Simulation summary

When TiPd3 (Pm-3m) is measured, the volume is 13.94 Å³/atom (diffraction). vdW-DF-cx gives D024 TiPd3 (P6_3/mmc) a cell volume per atom of 14.5 Å³/atom. BLYP predicts that A15 Nb3Al (Pm-3n) has a spin moment of niobium of 0.00 Bohr magnetons.